Calculated properties

| Crystal | Symmetry | Case | Functional | Volume per atom [A^3/atom] | experimental value |
|---|---|---|---|---|---|
| ZrMnB4 | Pbam | - | DFT (r2SCAN) | 8.9 | - |
| Ni3NbO6 | P21/c | - | r2SCAN+U | 10.5 | - |
| La2VO5 | P21/c | - | r2SCAN+U | 15.1 | - |
| Co7Ni2Al | P2/m | - | DFT (r2SCAN) | 11.1 | - |
| Zr2WN4 | P63/m | - | hybrid DFT (HSE06) | 12.1 | - |
| InAlO | Imma | - | DFT (r2SCAN) | 17.5 | - |
| Cr2GeC | R-3m | - | DFT (r2SCAN) | 12.1 | - |
| K2VO(SO4)2 | Cc | - | r2SCAN+U+rVV10 | 13.9 | - |
| Ta2Te5 | C2/m | - | r2SCAN+rVV10 | 28.1 | - |
| Ba2GaF7 | C2/c | no spin | r2SCAN+U | 15.5 | - |
| PtAl4Ge5 | Cmcm | - | DFT (r2SCAN) | 20.2 | - |
| Bi2S5 | C2 | - | r2SCAN+rVV10 | 25.0 | - |
| YRuVO6 | P21/c | - | DFT (r2SCAN) | 11.2 | - |
| SnMoO5 | P21 | - | r2SCAN+rVV10 | 11.9 | - |
| K2Na7Sb3 | I4/mmm | - | HSEsol | 27.3 | - |
| Sr3ScInSb4 | Pnnm | - | hybrid DFT (HSE06) | 33.4 | - |
| MnFe3Rh4O12 | P-6m2 | - | r2SCAN+U | 10.7 | - |
| Bi3NiO6 | P-1 | - | r2SCAN+U+rVV10 | 14.0 | - |
| Cr2RuS5 | C2/c | - | r2SCAN+rVV10 | 16.1 | - |
| Mn13O16(PO4)2 | I212121 | - | r2SCAN+U | 10.7 | - |
| MgB4O6F2 | P41212 | - | r2SCAN+rVV10 | 8.6 | - |
| LiFeN | Pmn21 | - | DFT (LDA) | 8.9 | - |
| Mn2RuO6 | P42/mnm | - | DFT (r2SCAN) | 9.7 | - |
| Sr2La4Al3Ti2WO18 | P-1 | - | hybrid DFT (HSE06) | 11.5 | - |
| BeB2C2 | P-3m1 | - | DFT (r2SCAN) | 7.9 | - |
| HfSnWSe6 | P21/m | - | r2SCAN+rVV10 | 24.3 | - |
| BaReO3 | Pnnm | - | hybrid DFT (HSE06) | 17.1 | - |
| MgZnScAlS5 | P21/m | - | optB86b-vdW | 20.4 | - |
| NiPd3Cu4 | Im-3m | - | DFT (r2SCAN) | 12.8 | - |
| HgSe | P42/mnm | - | r2SCAN+rVV10 | 30.5 | HgSe (F-43m): volume 28.07 Å³/atom (diffraction) |
| MgCdZnO3 | Cmc21 | - | DFT (r2SCAN) | 12.4 | - |
| MoFeSi | P-62m | - | DFT (r2SCAN) | 13.0 | - |